- PbBi2O6 (No. 162): WC Voigt–Reuss–Hill shear modulus 33.72 GPa, Hill-averaged Young's modulus 88.44 GPa, elastic stiffness constant C11 170.3 GPa, elastic stiffness constant C12 94.03 GPa, elastic stiffness constant C13 51.74 GPa
- C14H24Sn2 (C2/m): rVV10 heat of formation -0.06 eV atom⁻¹
- Ti2FeNi9 (No. 123): HSE06 average DOS within approximately ±0.4 eV of the Fermi level 0.236 states/eV per atom, spin polarization near EF -9.37 %, highest spin magnetic moment among all atomic sites 3.580 μ_B
- alpha-NiMoO4, +2.4% biaxial (001) strain at constant perpendicular cell length: HISS calculated energy band gap 5.00 eV; vs experiment: unstrained NiMoO4 (C2/m): band gap = 2.2 eV
- MgScIr4 (No. 216), uniaxial [111] strain of +1%, laterally clamped: OFR2 average DOS within approximately ±0.2 eV of the Fermi level 0.879 states/eV per atom
- BaYCo2O5 (P4/mmm), spins alternating (001) planes: PBEsol+SOC (remark: doubtful: it includes the strain energy of another functional's geometry) ΔE vs. the FM-initialized calculation -42.13 meV per Co atom
- CdScBi (No. 129): WC (remark: doubtful: it includes the strain energy of another functional's geometry) heat of formation -0.38 eV atom⁻¹
- VCo2Pb (No. 225): HSE06 (remark: doubtful: the cell isn't fully relaxed) calculated energy band gap 0.00 eV
- CuSnBi (R-3m), at 3 GPa: HISS calculated energy band gap 0.00 eV
- Yb3InC (No. 221), under uniaxial strain of -0.5% in the [111] direction: r2SCAN average DOS within approximately ±0.2 eV of the Fermi level 1.388 states/eV per atom, strain-induced change in total energy 0.125 meV per atom, uniaxial stress σ (positive in tension) -0.292 GPa
- MnAuZn6 (No. 123), ferromagnetic (001) sheets with alternating magnetization: PBEsol calculated energy band gap 0.00 eV
- Pd3Al (No. 65): RPA@PBEsol (remark: doubtful: it includes the strain energy of another functional's geometry) heat of formation -0.59 eV atom⁻¹
- BiVF6 (No. 148): SevenNet-l3i5 (machine-learned potential) (remark: without LO-TO splitting) maximum zone-center phonon frequency (no LO-TO splitting) 554 cm-1
- AgSnBi (No. 131): PBEsol mean atomic volume 26.6 A^3/atom
- Hf3TiC2S2 (No. 164): r2SCAN lattice parameter a 3.337 Å, lattice parameter c 23.62 Å, density ρ 9.793 g/cc, mean NN distance 2.344 Å
- Mg3Cd2HgTe6 (No. 8), under uniaxial strain of -3% in the [100] direction: HSE06 calculated direct gap Eg,dir 1.714 eV, strain-induced change in total energy 3.858 meV per atom, uniaxial stress σ (positive in tension) -1.139 GPa
- TiVFeCo (No. 216), (001)-plane biaxial strain: +0.8%: r2SCAN (remark: doubtful) mean atomic volume 12.8 A^3/atom
- USn3 (P4/mmm): PBEsol+SOC average DOS within approximately ±0.4 eV of the Fermi level 1.376 states/eV per atom, highest spin magnetic moment among all atomic sites 1.330 μ_B, maximum absolute m_orb over all atomic sites 1.839 μ_B
- VCo3B2 (No. 191): PBEsol elastic stiffness constant C33 437.1 GPa, elastic stiffness constant C44 200.7 GPa, Poisson's ratio (Hill) 0.264, polycrystalline longitudinal elastic wave velocity vl 8.109 km/s, transverse sound velocity vt of the polycrystalline aggregate 4.590 km/s, elastic Debye temperature θD 724.0 K
- Al4SnSiTe2 (No. 82), (001)-plane biaxial strain: +2%: r2SCAN mean atomic volume 28.9 A^3/atom
- YScSe (No. 129): SG4 mean atomic volume 21.1 A^3/atom
- CoPtNi2Si4 (No. 107): optB88-vdW average DOS within approximately ±0.2 eV of the Fermi level 0.362 states/eV per atom
- MoPt2 (No. 71): r2SCAN lattice parameter a 2.757 Å, b 3.957 Å, lattice parameter c 8.307 Å, density ρ 17.81 g/cc, mean NN distance 2.728 Å, shortest bond length from Mo to its first coordination sphere 2.757 Å; vs experiment: a = 2.748, b = 3.915, c = 8.238 Å (diffraction, on the paper's own axes)
- VCo3 (Pm-3m), +3% biaxial strain in the (111) plane, other dimensions held: LDA calculated energy band gap 0.00 eV